DFT results

Q: What does PBE+D3(BJ) give for 2H-PbI2 [P-3m1] (-0.75% biaxial strain in the (0001) plane)?
A: The mean atomic volume is 41.5 Å³ per atom.
Measurements on unstrained PbI2 (P-3m1) find a volume of 41.79 Å³/atom (diffraction).

Task: estimate the PBEsol result for Fe3C [Pnma] (-2.4% biaxial strain in the (001) plane).
Answer: mean atomic volume 8.8 Å³ per atom
Experiment gives unstrained Fe3C (Pnma) a volume of 9.70 Å³/atom (320 K, diffraction).

Task: estimate the optB86b-vdW result for CoCuSn2 [P-3m1] (-0.8% biaxial strain in the (11-20) plane).
Answer: mean atomic volume 17.6 Å³ per atom

Q: What does PBE+D3(BJ) give for WS2 [P63/mmc] (+1.5% uniaxial strain along [1-100])?
A: The mean atomic volume is 17.6 Å³ per atom.
In the lab, unstrained WS2 (P63/mmc) shows a volume of 17.68 Å³/atom (diffraction).

Q: What does PBEsol give for Ni3Cd2Ga [P4/mmm]?
A: The mean atomic volume is 13.6 Å³ per atom.

Task: estimate the GFN1-xTB (tight binding) result for InGaP2 [P3m1].
Answer: mean atomic volume 24.1 Å³ per atom

Task: estimate the PBE result for TiPt2CoSi4 [Pm] (+0.75% uniaxial strain along [010]).
Answer: mean atomic volume 14.7 Å³ per atom

Task: estimate the PBE result for Co2InSb [P21].
Answer: mean atomic volume 16.7 Å³ per atom

Q: What does MACE-MPA-0 (machine-learned potential) give for TaNbN2 [Pmma]?
A: The mean atomic volume is 10.8 Å³ per atom.

Task: estimate the PBE result for YFeGa3 [P4/mmm].
Answer: mean atomic volume 17.2 Å³ per atom

Task: estimate the vdW-DF-C09 result for Ge2SbScSe5 [P3m1].
Answer: mean atomic volume 24.1 Å³ per atom

Q: What does PBE give for Pb6PAs3 [R-3m] (+0.5% biaxial strain in the (0001) plane)?
A: The mean atomic volume is 34.1 Å³ per atom.